DFT results

Q: What does r2SCAN+rVV10 give for AuP5O13 (Cc, monoclinic)?
A: The calculated Eg (direct) is 2.01 eV.

Q: What does HSE06 hybrid DFT give for gallium aluminum oxide (Ga2Al4O9) (C2/c, monoclinic)?
A: The calculated Eg (direct) is 6.57 eV, the calculated Eg^SOC is 6.39 eV, the ρ is 4.90 g/cm3 and the E_compound − E_competing phases is 20 meV/atom.

In the lab, CaSnN2 (R-3m) shows a band gap of 2.3 eV (UV-vis diffuse reflectance).
Task: estimate the HSE06 hybrid DFT result for calcium tin nitride (CaSnN2) (R-3m, rhombohedral).
Answer: calculated Eg (direct) 2.90 eV and calculated Eg^SOC 2.84 eV

Task: estimate the r2SCAN meta-GGA result for CaLaAlO4 (I4mm).
Answer: calculated Eg (direct) 3.89 eV